Calculated properties

According to DFT-r2SCAN, LaMnSi2 [Cmcm, no. 63] has a magnetization M of 0.0 μ_B/atom. Experimentally, LaMnSi2 (Cmcm) has a saturation moment per atom of 0.45 μB (powder, 4.2 K, magnetisation extrapolated to infinite field). According to DD-RSH-CAM with spin-orbit coupling, Mg3MoN4 [P1, no. 1] has a calculated E_gap of 2.5 eV. According to DFT-r2SCAN, Ba2Ag(PO4)2 [C2/m, no. 12] has a mean atomic volume of 17 Å³ per atom. According to DFT-r2SCAN, the (30-31) face of V3Se4 [P63/m, no. 176] has a work function of 4.9 eV. According to PBEsol+DMFT at 600 K with a fixed double counting, Cu3Ni2Al3S8 [P1, no. 1] (double counting: fixed, bands: pbesol, kelvin: 600) has a proportion of states on the magnetic ions at the poorer edge of the DMFT band gap, defined as 0 if the gap is absent or set by a broad band of 0.00 %. At the DFT-r2SCAN level, FeCoNi2Al2 [P-3m1, no. 164] shows a shear modulus of 81.9 GPa and an elastic modulus (E) of 212 GPa. According to DFT-r2SCAN, Ca3O2 [Cmcm, no. 63] has a calculated E_gap of 0.0 eV. According to DFT-r2SCAN, BiMgF6 [Fm-3m, no. 225] has a maximum on-site magnetic moment of 0.14 Bohr magnetons, a saturation magnetization of 0.00 T and an energetic preference for ferromagnetism over the lowest-lying alternative ordering of -3.9 meV per magnetic atom.